At the PBE level, cubic perovskite lanthanum aluminate (uniaxial [110] strain of +3%, laterally clamped) shows a hole effective mass (harmonic mean over directions) of 0.937 m_0, an E(ε) − E(0) of 10.57 meV atom⁻¹ and a uniaxial normal stress (compression negative) of 10.25 GPa.

According to SevenNet-l3i5 (machine-learned potential), tetragonal strontium zirconium tin oxide (Sr₂ZrSnO₆) (space group P4/mcc) has a ΔEf of -2.7 eV/atom.

According to HSE06, cubic perovskite sodium niobate has a computed smallest direct gap of 3.887 eV. As measured, NaNbO3 (Pbcm) has a smallest direct gap of 4.45 eV (295 K, spectroscopic ellipsometry).

According to PET-OMAD-S+D3(BJ) (machine-learned potential), orthorhombic barium aluminum arsenide (Ba₃AlAs₃) (space group Cmce) (+4.5% equibiaxial strain in (001), other strain components zero) has an E(ε) − E(0) of 34.32 meV atom⁻¹ and an average in-plane normal stress (+ tensile, − compressive) of 3.555 GPa.

At the PBE+D3(BJ) level, trigonal Ga₂SeTe (space group P3m1) shows an average volume per atom of 27 Å³/atom.

At the GFN1-xTB (tight binding) level, monoclinic Mo₄S₇Se (space group Cm) (remark: doubtful: it relaxed to a cell whose proportions differ from the given one's by over 8%) shows a hole effective mass (harmonic mean over directions) of 1.235 m_0.

At the HSEsol level, BaTiO3 (space group Amm2) (+3% uniaxial strain along [010], other dimensions held) shows a computed band gap of 3.9 eV. Measurements on unstrained BaTiO3 (P4mm) find a band gap of 3.3 eV.

According to PBE, tetragonal AgH₃Mg₂O (space group P4/mmm) has an electronic DOS in a window of about ±0.2 eV centered on the Fermi energy of 0.074 states/eV per atom.

According to r2SCAN, rhombohedral BiFeLaO₆Sc (space group R3) (+1.5% axial strain in the [0001] direction) (remark: not the ground state) has a lattice parameter along the a axis of 5.668 Å, a lattice parameter c of 14.08 Å, a mass density of 6.926 g/cm3, a mean distance to the closest neighbouring atom of 2.082 Å, a min. Sc–1NN distance of 2.077 Å and a d_max from Sc to its first coordination shell of 2.122 Å.

At the MACE-MPA-0 (machine-learned potential) level, orthorhombic AuGa₃ intermetallic (space group Amm2) shows an isotropic shear modulus μ (Hill approximation) of 7.46 GPa, an aggregate Young's modulus Y (VRH) of 21.29 GPa, a Voigt-Reuss-Hill Poisson ratio ν_VRH of 0.428, an aggregate compressional wave velocity VP of 2.567 km s⁻¹, a transverse acoustic velocity vT in polycrystalline form of 0.913 km s⁻¹ and a Debye temperature from elastic constants of 116.1 K.

According to GW (G0W0@PBE), trigonal LiInO₂ (lithium indium oxide) (space group P3m1) (using the LiGaO₂ cell parameters) has a computed band gap of 1.6 eV. Experimentally, LiInO2 (I41/amd) has an optical gap of 4.0 eV (from a Tauc plot, at an unstated temperature, by diffuse reflectance, on a powder).

At the PBE level, monoclinic GaNaP₂S₇ (space group C2) shows a mean distance between the gallium site and the 6 closest atoms of 2.499 Å.

According to PBE, TiMo (space group Cmmm) has an average volume per atom of 16 Å³/atom.

According to PBE, cubic GeTi (space group Pm3̄m) has an electronic DOS in a window of about ±0.2 eV centered on the Fermi energy of 1.561 states/eV per atom and an average Fermi velocity of 2.611 10⁵ m/s.

According to r2SCAN, cubic Pt₃Al₇ intermetallic (space group Im3̄m) (remark: doubtful) has an electronic DOS in a window of about ±0.4 eV centered on the Fermi energy of 0.236 states/eV per atom.

At the BLYP level, tetragonal calcium strontium zirconium oxide (CaSrZr₂O₆) (space group P4/mmm) (at p = 3 GPa) shows an electron band mass of 0.50 m_0.

According to PBE, PbFCl (space group P63/mmc) (-0.5% uniaxial strain along [0001]) has a computed smallest direct gap of 3.614 eV. In the lab, unstrained PbFCl (P4/nmm) shows a band gap of 5.2 eV (single crystal, reflection spectroscopy).

According to PBE+D3(BJ), trigonal S₅SeSn₃ (space group P3m1) (+1.5% axial strain in the [0001] direction) has an average volume per atom of 23 Å³/atom.

At the RPBE level, chalcopyrite-type zinc germanium phosphide shows a hole effective mass (harmonic mean over directions) of 0.201 m_0. Measurements on it find a hole mass of 0.5 m_e (260 to 430 K, transport).

According to r2SCAN, trigonal strontium cadmium silicide (SrCd₂Si₂) (space group P3̄m1) has a ΔEf of 0.0 eV/atom.

According to PBE, orthorhombic Al₂SSe (space group Pmn2₁) (uniaxial [100] strain of +1.6%, laterally clamped) has a mean distance to the closest neighbouring atom of 2.395 Å, a min. Se–1NN distance of 2.460 Å and a d_max from Se to its first coordination shell of 2.468 Å.

According to r²SCAN+D3(BJ), tetragonal copper cadmium sulfide (CuCdS₂) (space group P4̄m2) (at p = 4 GPa) has a computed band gap of 0.0 eV.

At the LDA level, Ga3P2As (space group P3m1) (+1.5% uniaxial strain along [0001]) shows a lowest q = 0 optical phonon frequency ν_opt (minus sign if imaginary) of 63.85 cm-1.

According to GW (G0W0@PBEsol), 2H-CuGaO2 (space group P63/mmc) (-0.8% biaxial strain in the (0001) plane) has a computed smallest direct gap of 2.677 eV. In experiments on unstrained CuGaO2 (Pna21), the band gap is 1.47 eV (powder, diffuse reflectance absorption edge).